| compound | symmetry | case | functional | remark | result | lab value |
|---|---|---|---|---|---|---|
| BaMg5P4 | P-3m1 | +2.25% uniaxial strain along [1-100] | DFT-PBEsol | - | static permittivity 20.5 | - |
| VPtO4 | I41md | - | DFT-HSE06 | not the ground state | net moment 0.00 μB/atom | - |
| Ru2B | Pnnm | - | DFT-r2SCAN | - | density 10.07 g/cm³; mean distance to the nearest neighbour 2.076 Å; lattice constant a 4.804 Å; lattice constant b 5.026 Å; lattice constant c 2.907 Å; mean distance from the B site to its 6 nearest neighbours 2.103 Å | - |
| Heusler Pd₂ScSn | - | +3% uniaxial strain along [001] | SCAN+rVV10 | - | volume 17.2 Å³/atom | unstrained Pd2ScSn (Fm-3m): volume 17.19 Å³/atom (diffraction) |
| Al₂O₃ | C2/m | - | DFT-HSE06 | - | calculated band gap 6.53 eV | Al2O3 (phase not stated): band gap 8.9 eV |
| O₄VY | P4/nbm | - | DFT-PBEsol | - | volume 11.5 Å³/atom | O4VY (I41/amd): volume 13.28 Å³/atom (diffraction) |
| Co₂LiSi | Fm-3m | - | MS1 | - | density of states within about 0.2 eV of the Fermi level 0.319 states/eV per atom; mean Fermi velocity 6.419 10⁵ m/s | - |
| AgRh₂Sn | Fm-3m | - | DFT-PBEsol | - | density of states within about 0.2 eV of the Fermi level 0.407 states/eV per atom; mean Fermi velocity 5.082 10⁵ m/s; shear modulus (Hill average) 62.86 GPa; Young's modulus (Hill average) 170.0 GPa; elastic constant C11 234.6 GPa; elastic constant C12 170.3 GPa | - |
| KGaSiS4 | I-4 | - | vdW-DF2 | without LO-TO splitting | top optical phonon 457 cm-1 | - |
| CuFSeSr | P4/nmm | - | DFT-HSE06 | without LO-TO splitting | top optical phonon 297 cm-1 | - |
| F₃FrK₂ | P-3m1 | -1.2% uniaxial strain along [0001] | SG4 | - | static permittivity 8.5 | - |
| Na4Br3Cl | Pm-3m | - | DFT-HSE06 | - | calculated band gap 5.53 eV | - |
| Be₄S₅Se₃Zn₄ | P3m1 | - | DFT-r2SCAN | - | density 3.990 g/cm³; mean distance to the nearest neighbour 2.226 Å; lattice constant a 3.704 Å; lattice constant c 24.34 Å; mean distance from the Be site to its 4 nearest neighbours 2.224 Å | - |
| La2Co3Ni | R-3m | - | MACE-MPA-0 (machine-learned potential) | - | elastic constant C44 14.24 GPa; highest zone-centre vibration of the computed cell 169.5 cm⁻¹; Poisson's ratio (Hill average) 0.430; longitudinal speed of sound in a polycrystal 3.816 km/s; transverse speed of sound in a polycrystal 1.341 km/s; elastic Debye temperature 178.8 K | - |
| CHf₂N₄ | P-3m1 | +1% uniaxial strain along [0001] | DFT-HSE06 | - | volume 12.2 Å³/atom | - |
| Ir₇Mo | Fm-3m | - | BEEF-vdW | - | density of states within about 0.2 eV of the Fermi level 0.886 states/eV per atom; shear modulus (Hill average) 208.8 GPa; Young's modulus (Hill average) 515.3 GPa; elastic constant C11 545.5 GPa; elastic constant C12 211.8 GPa; elastic constant C44 242.5 GPa | - |
| CsRbSe₄Y₂ | P-6m2 | - | vdW-DF3-opt2 | - | calculated smallest direct gap 2.504 eV | - |
| Al₂In₃P₂Sb₃ | R3m | +3% biaxial strain in the (0001) plane | GAM | - | lowest optical phonon at the zone centre (negative if imaginary) 32.07 cm⁻¹ | - |
| NiCu2Al | I4/mmm | - | EAM (force field) | doubtful: it relaxed to a cell whose proportions differ from the given one's by over 8% | lowest optical phonon at the zone centre (negative if imaginary) 158.4 cm⁻¹ | - |
| Cl₄Cs₂Yb | I4/mmm | -0.75% biaxial strain in the (001) plane | r²SCAN50 | - | calculated smallest direct gap 6.905 eV; energy relative to the unstrained cell 0.657 meV/atom; mean in-plane stress, positive in tension -0.388 GPa | - |
| BaO₃Zr | R-3c | - | DFT (LDA) | doubtful: it includes the strain energy of another functional's geometry | energy of formation -3.67 eV/atom | BaO3Zr (cubic perovskite, Pm-3m): formation enthalpy -1780 kJ/mol (powder, 298.15 K, emf third-law analysis combined with binary oxide data) |
| AgC₂Rb | P4/mmm | - | DFT-PBEsol | - | energy of formation 0.43 eV/atom | - |
| CuNbPd₂ | P4/mmm | - | PET-OMat-S (machine-learned potential) | - | energy of formation -0.05 eV/atom | - |
| HfSe₄Ta | P2/m | - | MS1 | - | density of states within about 0.4 eV of the Fermi level 0.367 states/eV per atom | - |